Ca<sub>2</sub>In<sub>3</sub>As<sub>3</sub> [P4mm, no. 99] by PBEsol (remark: without LO-TO splitting) -> top optical phonon 213 cm⁻¹
MnSi<sub>2</sub> [I4/mmm, no. 139] by LDA (remark: without LO-TO splitting) -> top optical phonon 505 cm⁻¹
NaYO<sub>2</sub> [R-3m, no. 166] by PBE (remark: without LO-TO splitting) -> top optical phonon 467 cm⁻¹
TiSi [P4/nmm] by LDA (remark: without LO-TO splitting) -> top optical phonon 306 cm⁻¹
zinc-blende Si<sub>0.5</sub>Ge<sub>0.5</sub> by PET-MAD-S 1.6 (machine-learned potential) (remark: without LO-TO splitting) -> top optical phonon 413 cm⁻¹ [experiment: Si0.5Ge0.5 (diamond-type random alloy, Fd-3m): highest zone-centre phonon = 490 cm⁻¹ (film, 300 K, Raman scattering)]
ordered Ge<sub>0.5</sub>Sn<sub>2.5</sub>N<sub>4</sub> [Pm, no. 6] by PET-OMat-S+D3(BJ) (machine-learned potential) (remark: without LO-TO splitting) -> top optical phonon 794 cm⁻¹
Sc<sub>2</sub>AlN<sub>3</sub> [R3, no. 146] by PET-OMat-S+D3(BJ) (machine-learned potential) (remark: without LO-TO splitting) -> top optical phonon 710 cm⁻¹
AlW2 [Fmmm] by r2SCAN (remark: without LO-TO splitting) -> top optical phonon 362 cm⁻¹
ordered InP<sub>0.5</sub>Sb<sub>0.5</sub> [P-4m2, no. 115] by r2SCAN (remark: without LO-TO splitting) -> top optical phonon 294 cm⁻¹
CuAlO<sub>2</sub> [R3m, no. 160] by SevenNet-l3i5 (machine-learned potential) (remark: without LO-TO splitting) -> top optical phonon 719 cm⁻¹ [experiment: CuAlO2 (delafossite, R-3m): highest zone-centre phonon = 767 cm⁻¹ (powder, Raman spectroscopy)]
ordered In<sub>0.5</sub>Ga<sub>0.5</sub>S, 2D form by PBEsol (remark: without LO-TO splitting) -> top optical phonon 334 cm⁻¹
ordered In<sub>0.5</sub>Ga<sub>0.5</sub>As [P-4m2, no. 115], on the lattice of InGaSb2 by PET-MAD-S 1.6 (machine-learned potential) (remark: without LO-TO splitting) -> top optical phonon 190 cm⁻¹